Within PBEsol, La2Lu2PSbBi2 in P2/m is found to have a transverse speed of sound in a polycrystal of 2.028 km/s and an elastic Debye temperature of 217.6 K.
Within HSE06, ordered HfSn0.5Si0.5O4 in Cmm2, #35 is found to have a lattice constant a of 6.540 Å, a lattice constant b of 6.579 Å, a lattice constant c of 6.157 Å, a density of 7.920 g/cm³ and a mean distance to the nearest neighbour of 1.909 Å.
Within PET-MAD-S 1.6+D3(BJ) (machine-learned potential), SrCa2NAs in P4/mmm, #123 is found to have a formation energy of -1.3 eV/atom.
Within PBEsol, TaZrWSi6 in Fmm2, #42 is found to have a bulk modulus of 182 GPa.
ordered PbS0.5Se0.5 in I4_1/amd, #141 was studied in PBEsol, where its lowest optical phonon at the zone centre (negative if imaginary) equals 26.08 cm⁻¹.
ThNF in R-3m, #166 ((0001)-plane biaxial strain: +0.75%) was studied in SevenNet-0 (machine-learned potential), where its energy relative to the unstrained cell equals 1.374 meV/atom and its mean in-plane stress, positive in tension equals 1.861 GPa.
Ag8B3C in Pm-3m, #221 was studied in PBEsol, where its bulk modulus equals 141 GPa.
Within PBEsol+DMFT, Co2ZnSn in I4/mmm, #139 is found to have a largest lasting moment of a d shell in the paramagnet of 0.285 μB, a largest instantaneous moment of a d shell of 1.358 μB and a mass enhancement of the quasiparticles of 1.644.
As measured, InN (P63mc) has a volume of 15.39 Å³/atom (diffraction). rock-salt InN in Fm-3m was studied in LAK, where its volume equals 13 Å³/atom.
BiAlF6 in R-3, #148 (at 16 GPa) was studied in vdW-DF3-opt2, where its calculated band gap equals 5.0 eV.
RbMgTlF4 in I4mm, #107 ((001)-plane biaxial strain: +2.4%) was studied in PBE0+SOC, where its calculated band gap equals 6.0 eV.
Within r²SCAN, SnCd3Te4 in I-42m, #121 is found to have a density of 5.287 g/cm³, a mean distance to the nearest neighbour of 2.879 Å, a lattice constant a of 6.727 Å, a lattice constant c of 13.41 Å and a mean distance from the Sn site to its 4 nearest neighbours of 3.089 Å.
Within SevenNet-0 (machine-learned potential), MoCo2 in Fd-3m is found to have a longitudinal speed of sound in a polycrystal of 6.021 km/s, a transverse speed of sound in a polycrystal of 2.567 km/s and an elastic Debye temperature of 374.9 K.
rock salt GaN in Fm-3m, #225 ((110)-plane biaxial strain: +4.5%) was studied in r²SCAN, where its lowest optical phonon at the zone centre (negative if imaginary) equals -157.9 cm⁻¹.
YLuAgO2 in I4mm, #107 was studied in MACE-MPA-0 (machine-learned potential), where its volume equals 18 Å³/atom.
TiTa2 in I4/mmm was studied in PBEsol, where its density of states within about 0.2 eV of the Fermi level equals 1.810 states/eV per atom, its mean Fermi velocity equals 3.416 10⁵ m/s, its Drude plasma energy (mean over directions) equals 6.638 eV, its Drude plasma energy (in the basal plane) equals 7.020 eV, its Drude plasma energy (along c) equals 5.799 eV and its resistivity times mean free path, ρλ (mean over directions) equals 4.556 10⁻¹⁶ Ω m².